| Formula | Symmetry | Case | experimental value | Method | Remark | Result |
|---|---|---|---|---|---|---|
| ScZrRuPt | F-43m | +1% biaxial strain in the (001) plane | - | MS2 | - | theoretical band-gap energy 0.00 eV |
| PVO4 | I41/amd | - | PVO4 (Cmcm): ordered moment 0.8 μB (for V, at 2 K, by neutron diffraction, on a powder) | r2SCAN meta-GGA | - | mean density of states in a window of roughly ±0.4 eV centred on EF 0.242 states/eV per atom; spin polarization around the Fermi energy 100 %; maximum local spin moment 1.794 μ_B |
| HfZrMoIr | F-43m | - | - | DFT-LDA | - | E_f -0.57 eV/atom |
| NbVB8 | C2/m | - | - | DFT (PBEsol) | doubtful: it relaxed to a cell whose proportions differ from the given one's by over 8% | vL (polycrystal) 10.85 km/s; isotropic aggregate VS 6.774 km/s; elastic-constant Debye temperature TD 1094 K |
| Nb2RuAl3 | R-3m | - | - | LAK | - | E_f -0.58 eV/atom |
| MnGa2S2O2 | C2 | - | - | AM05 | not the ground state | maximum local spin moment 3.918 μ_B |
| Nb2S | P4/nmm | +2% uniaxial strain along [110] | - | rVV10 | - | theoretical band-gap energy 0.00 eV |
| PtPdTl | C2/m | - | - | PET-OMat-S (machine-learned potential) | - | Hill shear modulus 33.27 GPa; modulus of elasticity (Hill average) 92.02 GPa; Poisson's ratio (Hill) 0.383; vL (polycrystal) 3.349 km/s; isotropic aggregate VS 1.458 km/s; elastic-constant Debye temperature TD 187.4 K |